Simulation summary

Calculations on GaAl₂B₃N₆ (space group P3m1, #156) with PBEsol yield a volume per atom of 8 Å³/atom.
With MACE-MPA-0 (machine-learned potential), we obtain for Ba₃ZrTi₂O₉ (space group P4mm, #99) a volume per atom of 14 Å³/atom.
Calculations on Ge2Ga2Te5 (space group P-3m1) (+2.4% biaxial strain in the (0001) plane) with LDA yield a volume per atom of 26 Å³/atom.
With PBE, we obtain for SiGe₅N₈ (space group Pm, #6) (+3% isotropic strain within the (001) plane) a volume per atom of 13 Å³/atom.
Experiment gives Au (3-layer polytype, Fm-3m) a Debye temperature of 170 K (calorimetric, Debye curve fitted where Cm = half of 3R). Experiment gives Au (Fm-3m) a shear modulus of 27.9 GPa (polycrystal, cast block, average over directions, torsion), a Poisson's ratio of 0.41 (polycrystalline average), a longitudinal speed of sound of 3240 m/s (293 K, hard drawn) and a transverse speed of sound of 1200 m/s (293 K, hard-drawn). Experiment gives Au (fcc, Fm-3m) a Young's modulus of 78.5 GPa. With CHGNet 0.3.0 (machine-learned potential), we obtain for Au (space group I4/mmm, #139) (remark: doubtful) a G_VRH of 7.72 GPa, a polycrystalline Young's modulus (Hill) of 22.62 GPa, an isotropic Poisson ratio (VRH) of 0.465, a polycrystalline P-wave velocity of 2.555 km s⁻¹, a shear sound speed (polycrystalline) of 0.654 km s⁻¹ and a Debye characteristic temperature from elastic data of 84.64 K.
Experiment gives Si (Fd-3m) a shear modulus of 64 GPa (300 K), a Young's modulus of 165 GPa (single crystal, whisker), a C11 of 165.6 GPa (300 K), a C12 of 64.4 GPa (diamond, single crystal, 298 K) and a C44 of 80 GPa (cubic, single crystal, 298 K, adiabatic). Calculations on diamond cubic Si (space group Fd-3m) with LDA yield a G_VRH of 62.12 GPa, a polycrystalline Young's modulus (Hill) of 153.5 GPa, a C11 of 159.8 GPa, a C12 of 65.00 GPa and a C44 of 74.45 GPa.
Calculations on ThAu₂ (space group P6/mmm, #191) with r2SCAN+SOC yield an average DOS within approximately ±0.2 eV of the Fermi level of 0.531 states/eV per atom and a mean magnitude of the group velocity on the Fermi surface of 4.922 10⁵ m/s.
As measured, unstrained NiAs2O6 (P-31m) has an ordered moment of 2.11 μB (for Ni, neutron powder diffraction). With PW91, we obtain for NiAs₂O₆ (space group P3̄1m, #162) ((0001)-plane biaxial strain: +2%, cell clamped out of plane) a maximum site-projected spin moment of 1.642 μ_B.
In experiments on unstrained CoFe (CsCl type (B2), Pm-3m), the saturation moment per atom is 2.35 μB (atomically ordered). With WC, we obtain for B2 CoFe (under uniaxial strain of +1% in the [111] direction) a magnetic moment of 2.2 μB per atom.
Experiment gives Ge3N4 (phase not stated) a formation enthalpy of -15.1 kcal/mol, or -0.0935 eV/atom (298 K). Calculations on phenacite-type Ge₃N₄ with SevenNet-0+D3(BJ) (machine-learned potential) yield a formation energy per atom of -0.2 eV per atom.
As measured, CuSe (P63/mmc) has a volume of 19.31 Å³/atom (diffraction). With PBE, we obtain for CuSe (space group P4₂/mmc, #131) a volume per atom of 22 Å³/atom.
When Rb2KVF6 (Fm-3m) is measured, the volume is 17.36 Å³/atom (diffraction). Calculations on elpasolite Rb₂KVF₆ with PBEsol yield a volume per atom of 17 Å³/atom.
With PET-OMat-S (machine-learned potential), we obtain for TaNb₃As₂Bi₂ (space group Cm, #8) (-4.5% isotropic strain within the (010) plane) a volume per atom of 20 Å³/atom.
With WC, we obtain for Sc2ZnSi (space group P4/mmm) an average DOS within approximately ±0.2 eV of the Fermi level of 0.681 states/eV per atom and a mean magnitude of the group velocity on the Fermi surface of 2.944 10⁵ m/s.
With LDA, we obtain for WS₃ (space group P4/nmm, #129) (external pressure of 3 GPa) a volume per atom of 25 Å³/atom.
With MACE-MPA-0 (machine-learned potential), we obtain for MgCd₃Zn₃O₇ (space group Cm, #8) a lowest zone-centre optic mode frequency (negative when imaginary) of 50.39 1/cm.
Measurements on PrCrO3 (Pnma) find a = 5.48, b = 7.715, c = 5.45 Å (powder, X-ray diffraction, on the paper's own axes). With PBE+U, we obtain for PrCrO₃ (space group Pnma, #62) a lattice parameter a of 5.619 Å, a cell parameter along the b axis of 7.841 Å and a length of lattice vector c of 5.509 Å.
Calculations on TiGe (space group F4̄3m, #216) with PBE (remark: without LO-TO splitting) yield a highest-frequency Γ mode without LO–TO splitting of 243 1/cm.
Calculations on CaPb₂Zr₃O₉ (space group Amm2, #38) with MACE-MPA-0 (machine-learned potential) (remark: without LO-TO splitting) yield a highest-frequency Γ mode without LO–TO splitting of 766 1/cm.
With PET-OMat-S (machine-learned potential), we obtain for Zn₆S₄SeTe (space group P3m1, #156) a formation energy per atom of -0.7 eV per atom.
Measurements on SiO2 (P6222) find a volume of 13.23 Å³/atom (diffraction). Calculations on SiO₂ (space group P6₂22, #180) with PET-OMat-S (machine-learned potential) yield a volume per atom of 14 Å³/atom.
Calculations on GeSi₅ (space group P3m1, #156) (constrained to the SnSi₅ lattice) with PW91 yield a calculated minimum direct band gap of 1.214 eV.
Calculations on Ti₂VCu₃ (space group P3m1, #156) (external pressure of 6 GPa) with SevenNet-0 (machine-learned potential) yield a volume per atom of 13 Å³/atom.
Calculations on GaIn₂SbAs₂ (space group I4̄m2, #119) with PBE yield a volume per atom of 30 Å³/atom.